Simulation summary

monoclinic C10H14N2O6S2 (P2_1/c) by r2SCAN+rVV10 -> calculated electronic band gap 3.1 eV
tetragonal Nb4Ni5Sn5 (I-4) by DFT (r2SCAN) -> Nb–Ni nearest-neighbor distance 2.47 Å, Ni–Sn nearest-neighbor distance 2.54 Å
monoclinic I6K5Na (C2/m) by r2SCAN+rVV10 -> heat of formation -1.6 eV per atom
monoclinic AsLa3OSb (P2_1/m) by r2SCAN+rVV10 -> atomic volume 30 Å³ per atom
rhombohedral CoLa8Rh3 (R-3m) by DFT (r2SCAN) -> μ0M 0.048 T, spin polarization P at the Fermi energy 0.0 %
tetragonal AgIr2La5 (I4/mcm) by DFT (r2SCAN) -> second-order elastic constant C11 64.5 GPa, second-order elastic constant C12 51.7 GPa, second-order elastic constant C13 33.4 GPa, second-order elastic constant C33 50.7 GPa, second-order elastic constant C44 -0.1 GPa, second-order elastic constant C66 17.2 GPa
tetragonal MnMo3Nb4 (P4/mmm) by DFT (r2SCAN) -> atomic volume 16 Å³ per atom
triclinic CuMoC2O4NH5 (P-1) by DFT (r2SCAN) -> mh at 12° to [001] 8.4 m₀, hole effective mass along a direction 16° from [1−10] 31 m₀, hole effective mass along a direction 9° from [110] 44 m₀
monoclinic B4Ho2NiO10 (P2_1/c) by r2SCAN+U -> second-order elastic constant C44 137 GPa, second-order elastic constant C55 135 GPa, second-order elastic constant C66 118 GPa, second-order elastic constant C15 -2.2 GPa, second-order elastic constant C25 -5.4 GPa, second-order elastic constant C35 1.8 GPa
tetragonal F6InNaPb (P4_2nm) by r2SCAN shifted to the HSE06 gap -> n(0) 1.55, optical permittivity ε_opt 2.41, index of refraction at 589 nm 1.57, double refraction at long wavelengths 0.031, birefringence value (Δn) at λ = 589 nm 0.032, Vd 41
tetragonal Pd12Ti3V (P4/mmm) by DFT (r2SCAN) -> atomic volume 15 Å³ per atom
face-centered cubic La by DFT (r2SCAN) -> interband ε2 at 0.5 eV 70, interband ε2 at 0.75 eV 77, interband ε2 at 1 eV 69, interband ε2 at 1.25 eV 50, interband ε2 at 1.5 eV 24, interband ε2 at 2 eV 22
RbB5O6(OH)4·2H2O (Aea2) by r2SCAN + spin-orbit coupling -> valence-band spin splitting 0.00 meV, conduction-band spin splitting 0.00 meV
orthorhombic Br8Li5Mo (Cmmm) by r2SCAN+U -> Mo–Br nearest-neighbor distance 2.63 Å, Li–Br nearest-neighbor distance 2.65 Å
trigonal Al2CoO4 (P3m1) by hybrid DFT (HSE06) -> highest Co on-site moment magnitude within atom-centered spheres 2.57 μB [experimental value: Al2CoO4 (spinel, Fd-3m): ordered moment 2.4 μB (powder, for Co, 1.6 K, zero-field 59Co NMR with measured hyperfine coupling)]
trigonal Ga2K2O7Sb2 (P-3m1) by DFT (r2SCAN) -> CBM effective mass 0.81 m₀